r²SCAN+D4 run on A15 triniobium aluminide finished: volume = 17.3 Å³/atom
vdW-DF2 run on α-aluminum oxyhydroxide finished: volume = 7.9 Å³/atom [expt.: volume = 7.38 Å³/atom (diffraction)]
optB86b-vdW run on Heusler SnMnRh2 (Fm-3m, No. 225) finished: volume = 15.2 Å³/atom [expt.: volume = 15.20 Å³/atom (diffraction)]
HSE06 run on calcium metagermanate perovskite (Pnma, No. 62) finished: volume = 10.3 Å³/atom [expt.: volume = 10.32 Å³/atom (diffraction)]
PET-OMATPES (a learned potential that was trained on r²SCAN), at its own relaxed structure and not DFT's run on orthorhombic yttrium fluoride (Pnma, No. 62) finished: volume = 11.9 Å³/atom [expt.: volume = 11.96 Å³/atom (diffraction)]
LDA run on LuN (Fm-3m) finished: volume = 12.6 Å³/atom [expt.: volume = 13.53 Å³/atom (diffraction)]
rVV10 run on SrSeO4 (P21/c) finished: volume = 14.9 Å³/atom [expt.: volume = 14.52 Å³/atom (diffraction)]
PBEsol, at 300 K with vibrations, on the crystal relaxed again in that run on γ′-trinickel aluminide (Pm-3m, No. 221) finished: volume = 11.0 Å³/atom
RPBE run on cesium chromate (Pnma, No. 62) finished: volume = 25.1 Å³/atom [expt.: volume = 20.71 Å³/atom (diffraction)]
BLYP run on YCsTe3O8 (R-3, No. 148) finished: volume = 19.3 Å³/atom [expt.: volume = 17.48 Å³/atom (298 K, diffraction)]
OFR2 run on A15 V3Ge (Pm-3n) finished: volume = 13.1 Å³/atom [expt.: volume = 13.48 Å³/atom (diffraction)]
PBE run on PtPr (Pnma, No. 62) finished: volume = 24.9 Å³/atom
AM05 run on A15 IrNb3 finished: volume = 16.6 Å³/atom [expt.: volume = 16.89 Å³/atom (diffraction)]
SCAN run on D8m pentamolybdenum trisilicide finished: volume = 14.1 Å³/atom [expt.: volume = 14.17 Å³/atom (diffraction)]
r²SCANh run on ZrCuCsS3 (Cmcm, No. 63) finished: volume = 24.1 Å³/atom
r²SCAN+rVV10 run on rock-salt BaS (Fm-3m) finished: volume = 32.6 Å³/atom [expt.: volume = 32.58 Å³/atom (diffraction)]
B3LYP run on wolframite-type magnesium molybdate finished: volume = 11.1 Å³/atom [expt.: MgMoO4 (C2/m): volume = 13.23 Å³/atom (293 K, diffraction)]
MS2 run on alpha-VIr (Cmmm) finished: volume = 13.5 Å³/atom [expt.: volume = 13.67 Å³/atom (diffraction)]
rev-vdW-DF2 run on cubic perovskite strontium germanate finished: volume = 11.2 Å³/atom [expt.: SrGeO3 (C2/c): volume = 15.91 Å³/atom (293 K, diffraction)]
PBEsol run on chiral clathrate Ba6Ge25 finished: volume = 24.6 Å³/atom
rev-vdW-DF2 run on NiYC2 (Amm2, No. 38) finished: volume = 12.1 Å³/atom
rev-vdW-DF2 run on GdCd4O(BO3)3 (Cm) finished: volume = 12.1 Å³/atom [expt.: volume = 12.04 Å³/atom (293 K, diffraction)]
rev-vdW-DF2 run on zinc-blende copper(I) chloride finished: volume = 19.5 Å³/atom [expt.: volume = 19.90 Å³/atom (diffraction)]
OFR2 run on α-bismuth selenide finished: volume = 28.7 Å³/atom [expt.: volume = 28.38 Å³/atom (diffraction)]